DFT results

Task: estimate the r2SCAN result for rhombohedral Co3NiSi4 (No. 146).
Answer: lattice parameter a 6.211 angstrom, c 7.642 angstrom, D_calc 6.787 g/cc and average nearest-neighbor distance 2.302 angstrom

Task: estimate the PBEsol result for orthorhombic Al3As2N (No. 36).
Answer: hole effective mass (harmonic mean over directions) 0.495 m_0, shear modulus (VRH average) 50.53 GPa, isotropic Young's modulus in the Voigt–Reuss–Hill (VRH) scheme 130.0 GPa, maximum phonon frequency at Γ (simulation cell) 617.0 cm-1, mixing energy relative to AlN and AlAs in the P63mc structure 119.5 meV per atom and Poisson's ratio (Voigt–Reuss–Hill average) 0.286

Q: What does r2SCAN give for orthorhombic Hf2PbSiO8 (No. 35)?
A: The atomic volume is 11.5 Å³/atom.

Q: What does HSE06 give for tetragonal Au2In2BiSb (No. 115) (+1% biaxial strain in the (001) plane) (remark: without LO-TO splitting)?
A: The highest Γ-point phonon frequency is 128 cm-1.

Q: What does DD-r2SCANH+SOC give for wolframite-type GaTaO4 (P2/c)?
A: The calculated minimum direct band gap is 6.229 eV.

Task: estimate the r2SCAN result for tetragonal TaW2Nb2 (No. 139).
Answer: atomic volume 17.0 Å³/atom

Task: estimate the PET-OMAD-S (machine-learned potential) result for trigonal ordered MgSe0.5Te0.5 (No. 156) (at 4.5 GPa) (remark: without LO-TO splitting).
Answer: highest Γ-point phonon frequency 325 cm-1

Q: What does HSE06+D3(BJ) give for triclinic CuAlCOCl4 (No. 2)?
A: The enthalpy of formation is -1.18 eV/atom.

Task: estimate the PET-OMat-S (machine-learned potential) result for rhombohedral Ga (No. 166) (at 2 GPa) (remark: without LO-TO splitting).
Answer: highest Γ-point phonon frequency 268 cm-1
In experiments on Ga (Cmce) at ambient pressure, the highest zone-centre phonon is 246 cm⁻¹ (Raman scattering).

Q: What does PET-OMat-S+D3(BJ) (machine-learned potential) give for Cd3ZnSe4 (R3m) (at 2 GPa) (remark: without LO-TO splitting)?
A: The highest Γ-point phonon frequency is 232 cm-1.

Q: What does PBEsol give for rhombohedral Be3CdS3Se (No. 160)?
A: The Debye temperature from elastic constants is 420.7 K.

Q: What does PBEsol give for monoclinic CsKLi2O2 (No. 8)?
A: The min. optical phonon freq. at Γ (imag. as negative) is 46.95 cm-1, the one-third of the trace of the high-frequency dielectric tensor is 3.419 and the mean long-wavelength refractive index is 1.849.

Q: What does PBEsol give for rhombohedral In2GaAlP4 (No. 160)?
A: The atomic volume is 22.8 Å³/atom.

Q: What does PBEsol give for tetragonal In4GeSb2Se (No. 121)?
A: The enthalpy of formation is -0.12 eV/atom.

Task: estimate the WC result for rhombohedral Na2InYI6 (No. 146).
Answer: calculated minimum direct band gap 2.644 eV

Q: What does MACE-MPA-0 (machine-learned potential) give for orthorhombic Sr2Ru4Si3Ge (No. 38) (at 10 GPa)?
A: The atomic volume is 17.2 Å³/atom.